DFT results

Calculations on Y2ScAg3O6 (space group C2/m) with DFT-r2SCAN (remark: without LO-TO splitting) yield a maximum zone-center phonon frequency (no LO-TO splitting) of 620 cm-1.

Calculations on the Ag-Cu-Ni compound Ag₈CuNi (space group Cmmm) with DFT-PBEsol (remark: without LO-TO splitting) yield a maximum zone-center phonon frequency (no LO-TO splitting) of 211 cm-1.

Calculations on the barium calcium molybdenum oxide BaCaMo₄O₈ (space group Amm2) (uniaxial [001] strain of +1.2%) with DFT-r2SCAN (remark: without LO-TO splitting) yield a maximum zone-center phonon frequency (no LO-TO splitting) of 610 cm-1.

Calculations on the tin indium oxide Sn₃InO (space group Pm3̄m) (-1% (001) biaxial strain) with DFT-HSE06 (remark: without LO-TO splitting) yield a maximum zone-center phonon frequency (no LO-TO splitting) of 94 cm-1.

With DFT-r2SCAN, we obtain for Sc2ZrTiAu8 (space group I4/mmm) (remark: without LO-TO splitting) a maximum zone-center phonon frequency (no LO-TO splitting) of 242 cm-1.

With PBE0, we obtain for AlGaP2O8 (space group C2) (remark: without LO-TO splitting) a maximum zone-center phonon frequency (no LO-TO splitting) of 1241 cm-1.

Calculations on SiGe (space group P3m1) (under an applied pressure of 3 GPa) with DFT-HSE06 (remark: without LO-TO splitting) yield a maximum zone-center phonon frequency (no LO-TO splitting) of 435 cm-1. In experiments on Si0.5Ge0.5 (diamond-type random alloy, Fd-3m), the highest zone-centre phonon is 490 cm⁻¹ (film, 300 K, Raman scattering).

With GFN1-xTB (tight binding), we obtain for SnGeSi₆ (space group Pmm2) ([010]–[001] shear strain: +3%) (remark: without LO-TO splitting) a maximum zone-center phonon frequency (no LO-TO splitting) of 461 cm-1.

Calculations on alpha-B (under an applied pressure of 7.5 GPa) with PET-OMAD-S (machine-learned potential) (remark: without LO-TO splitting) yield a maximum zone-center phonon frequency (no LO-TO splitting) of 1188 cm-1.

With PET-MAD-S 1.6 (machine-learned potential), we obtain for the tantalum niobium nitride Ta₅NbN₆ (space group Imm2) (remark: without LO-TO splitting) a maximum zone-center phonon frequency (no LO-TO splitting) of 735 cm-1.

Calculations on Rb2TiCl4Br2 (space group I4/mmm) (+0.8% biaxial strain in the (001) plane) with PET-OMat-S+D3(BJ) (machine-learned potential) (remark: without LO-TO splitting) yield a maximum zone-center phonon frequency (no LO-TO splitting) of 322 cm-1.

With PET-OMAD-S (machine-learned potential), we obtain for Cu3Au-type Pt₃In (+1.6% biaxial (111) strain at constant perpendicular cell length) (remark: without LO-TO splitting) a maximum zone-center phonon frequency (no LO-TO splitting) of 172 cm-1.

With DFT-PBEsol, we obtain for the Ca-Mg-In compound CaMgIn₂ (space group Fm3̄m) (remark: without LO-TO splitting) a maximum zone-center phonon frequency (no LO-TO splitting) of 182 cm-1.

With DFT (LDA), we obtain for the indium oxide In₂O₃ (space group P6₃/mmc) (under an applied pressure of 6 GPa) (remark: without LO-TO splitting) a maximum zone-center phonon frequency (no LO-TO splitting) of 652 cm-1. In experiments on In2O3 (Ia-3), the highest zone-centre phonon is 636 cm⁻¹ (at 10 K, by Raman spectroscopy, on a single crystal).

Calculations on CaHe2TiF6 (space group Fm-3m) with PET-MAD-S 1.6 (machine-learned potential) (remark: without LO-TO splitting) yield a maximum zone-center phonon frequency (no LO-TO splitting) of 618 cm-1.

With DFT-PBEsol, we obtain for CaGeO (space group P4/nmm) (remark: without LO-TO splitting) a maximum zone-center phonon frequency (no LO-TO splitting) of 386 cm-1.